DFT results

Formula & Space group & System & Method & Calculated minimum vertical gap between the valence and conduction bands [eV] & observed \\
\hline
1T-germanium(II) iodide & - & - & r²SCAN0 & 3.60 & band gap 2.59 eV (optical measurement) \\
CeOs4P12 & Im-3 & - & DFT (PBE) & 0.23 & optical gap 0.3 eV (filled skutterudite, optical) \\
Ruddlesden-Popper Ba$_{2}$ZrS$_{4}$ & - & cell and ions relaxed in r2SCAN+rVV10 & G0W0 from r²SCAN & 2.02 & - \\
CdI2-type vanadous chloride & P$\bar{3}$m1 & - & DFT (PBEsol) & 1.38 & - \\